Calculations on intermetallic IrAu4Zn5 (P4/m, No. 83) with r²SCAN yield a ΔHf of -0.23 eV per atom.
Calculations on A15 Nb3Al (Pm-3n) with GGA-PBE yield a magnetization M of 0.00 μB per atom.
Calculations on the barium zirconium tungsten oxide BaZrWO6 (P6322, No. 182) with HSE yield a calculated bandgap energy of 4.86 eV.
Calculations on LiCa2Ir3 (P63/mmc) with r²SCAN yield a D_calc of 10.29 g/cm³, a cohesive energy per atom of 4.96 eV per atom and a D(EF) of 0.45 per eV per atom.
With r²SCAN, we obtain for SrMgTiO4 (Pnma) a ΔHf of -3.15 eV per atom.
Calculations on KCuAsO4 (Cc, No. 9) (element: K) with r²SCAN yield a calculated band gap after complete K removal of 1.00 eV.
Calculations on the cerium yttrium scandium oxide CeYSc2O6 (Pmn21, No. 31) with PET-OMat, harmonic (on a structure that the potential relaxed and DFT didn't) yield a lowest zone-center optical phonon frequency (MLIP, imaginary shown as negative) of 85 1/cm, a highest Γ-point phonon frequency without LO-TO splitting (machine-learning potential) of 618 1/cm, a lowest cell-doubling zone-boundary phonon frequency (MLIP, imaginary modes shown as negative) of 53 1/cm, a wavenumber of the largest imaginary mode from a machine-learned force field (written as negative, 0 if absent) of 0 1/cm, a highest phonon frequency from a machine-learned interatomic potential of 624 1/cm and a MLIP-predicted mean phonon wavenumber of 303 1/cm.
With r²SCAN, we obtain for the rubidium molybdenum chloride Rb3Mo2Cl9 (R3m, No. 160) a maximum magnetic moment on an individual atom of 1.70 Bohr magnetons, a μ0M of 0.00 T and an energy by which FM order is favored over the best competing order of -412.7 meV per magnetic atom.
Calculations on the niobium selenide Nb9Se (C2/m, No. 12) with r²SCAN+rVV10 yield a ΔHf of -0.15 eV per atom.
With r²SCAN, we obtain for yttrium orthoborate (Cmcm, No. 63) a D_calc of 4.01 g/cm³, an E_compound − E_competing phases of 64 meV atom⁻¹ and a cohesive energy per atom of 7.08 eV per atom.
Calculations on the silver iron oxide AgFeO3 (R-3c, No. 167) with r²SCAN yield a magnetization M of 0.86 μB per atom.
With r²SCAN, we obtain for the hafnium nickel silicide Hf3Ni20Si6 (Fm-3m, No. 225) a magnetization M of 0.00 μB per atom.
Calculations on intermetallic NbMn6Ir6 (Cmmm, No. 65) with r²SCAN yield a maximum magnetic moment on an individual atom of 3.75 Bohr magnetons, a μ0M of 0.01 T, a magnitude of the spin polarization at the Fermi level of 13 % and an energy by which FM order is favored over the best competing order of -421 meV per magnetic atom.
Calculations on cubic GaV4S8 with r²SCAN yield a calculated bandgap energy of 0.00 eV. When it is measured, the band gap is 0.2 eV (single crystal, 300 K, extrapolation of the optical conductivity edge).
Calculations on the titanium molybdenum telluride Ti2MoTe2 (I4/mmm, No. 139) with r²SCAN+rVV10 yield a ΔHf of -0.57 eV per atom.
Calculations on wurtzite cobaltous oxide (P63mc, No. 186) with r²SCAN+U yield an energy by which FM order is favored over the best competing order of -55.7 meV per magnetic atom.
With r²SCAN, we obtain for the magnesium manganese germanide MgMnGe (P4/nmm, No. 129) a D_calc of 4.79 g/cm³, an E_compound − E_competing phases of -36 meV atom⁻¹, a cohesive energy per atom of 3.24 eV per atom and a D(EF) of 0.29 per eV per atom.
With r²SCAN+rVV10, we obtain for the cesium hafnium telluride Cs2HfTe3 (Cmcm, No. 63) a D_calc of 5.23 g/cm³, an E_compound − E_competing phases of -17 meV atom⁻¹ and a cohesive energy per atom of 3.85 eV per atom.
With r²SCAN, we obtain for Nd4N2Se3 (C2/c) a volume of 24.1 Å³ per atom. In experiments on it, the volume is 23.47 Å³/atom (diffraction).
Calculations on anhydrous cadmium sulfate (Cmcm, No. 63) with an optimally tuned hybrid (PBE-based) yield a tuned short-range Fock exchange fraction α of 34.7 % and a spatial spread of the Wannier orbital on which the hybrid functional is tuned of 0.82 Å².
With the RPA on formation and cohesion (on PBEsol's orbitals), we obtain for NiAs-type aluminium arsenide (P63/mmc, No. 194) (remark: from grey As) an ACFDT-RPA formation energy of -0.34 eV per atom. In experiments on AlAs (F-43m), the formation enthalpy is -27.8 kcal/mol (298 K).
Calculations on the mercury tin fluoride HgSnF8 (Cmmm, No. 65) with optB86b-vdW yield a D_calc of 5.18 g/cm³.
Calculations on Ba2PbGeO6 (Fm-3m, No. 225) (NM calculation) with GGA-PBE yield a bulk modulus of 114 GPa.
Calculations on intermetallic MgZr3Pd4 (Im-3m, No. 229) with r²SCAN yield a volume of 18.1 Å³ per atom.
With r²SCAN+U, we obtain for Rb3NiO2(O2)2 (P-1) a D_calc of 3.41 g/cm³ and an E_compound − E_competing phases of 32 meV atom⁻¹.
Calculations on beryllium monoxide (P63/mmc, No. 194) (NM calculation) with GGA-PBE yield a ΔHf of -2.63 eV per atom. In experiments on BeO (α, P63mc), the formation enthalpy is -145.4 kcal/mol, or -3.153 eV/atom (298 K).
With PBE+U, we obtain for the barium nickel tin oxide Ba2NiSnO6 (Fm-3m, No. 225) a ΔHf of -2.01 eV per atom.
Calculations on LiPbF3 (Pm-3m) with GGA-PBE yield a calculated bandgap energy of 3.89 eV.
Calculations on Pt2In3 (P-3m1) (compare: mixture) with BEEF-vdW against the same mixture yield a ΔE vs. competing-phase mixture (BEEF-vdW) of 18 meV atom⁻¹.
With r²SCAN+U, we obtain for tin(II) tungstate (I41md, No. 109) a D_calc of 8.52 g/cm³.
Calculations on anhydrous beryllium sulfate (Pc, No. 7) with r²SCAN yield a D_calc of 2.54 g/cm³, an E_compound − E_competing phases of -183 meV atom⁻¹ and a cohesive energy per atom of 5.00 eV per atom. As measured, BeSO4 (tetragonal, I-4) has a density of 2.5 g/cm³ (298 K).
With r²SCAN, we obtain for Re4CoOs3 (Amm2) an elastic shear modulus of 220 GPa and a Young's modulus of 554 GPa.